Calculated properties

r2SCAN+U gives KMn2O9HP2 in No. 11 a volume of 12.2 Å³ per atom. Measurements on KMn2O9HP2 (P21/m) find a volume of 12.00 Å³/atom (diffraction).

r2SCAN gives BiCr4Se8 in R-3m a volume of 24.0 Å³ per atom.

r2SCAN gives CaAgGa2 in Pnma a volume of 19.8 Å³ per atom.

r2SCAN predicts that AlLi5Cl8 in No. 65 has a volume of 18.9 Å³ per atom.

r2SCAN gives Rb2ZrW3O12 in R-3m a volume of 15.7 Å³ per atom.

r2SCAN+rVV10 gives CaSe4Br6 in No. 2 a volume of 29.8 Å³ per atom.

r2SCAN+rVV10 predicts that ErPrNa2Te4 in No. 10 has a volume of 31.9 Å³ per atom.

r2SCAN gives Mn3Cr2V4 in No. 164 a volume of 12.9 Å³ per atom.

r2SCAN gives Mg23La6Sb in No. 225 a volume of 26.5 Å³ per atom. Experimentally, it has a volume of 26.54 Å³/atom (298 K, diffraction).

r2SCAN predicts that CaNi2Sn in P63/mmc has a volume of 19.7 Å³ per atom.

r2SCAN gives PtNiMnV in No. 47 a volume of 13.1 Å³ per atom.

r2SCAN predicts that KHC3O2 in No. 14 has a volume of 12.8 Å³ per atom. When it is measured, the volume is 12.80 Å³/atom (293 K, diffraction).